How well do first-principles methods describe BaGdCuSe3 (Cmcm)?

Volume
- calculated, r2SCAN+rVV10: 25.8 Å³/atom
- calculated, DFT (PBE): 26.62 Å³/atom
- calculated, PBE+U: 26.72 Å³/atom
- experiment: 25.84 Å³/atom (153 K, diffraction)

Band gap
- calculated, DFT (PBE): 1.08 eV
- calculated, r2SCAN+rVV10: 1.24 eV
- calculated, HSE06 hybrid DFT: 1.77 eV
- experiment: 1.96 eV (diffuse reflectance)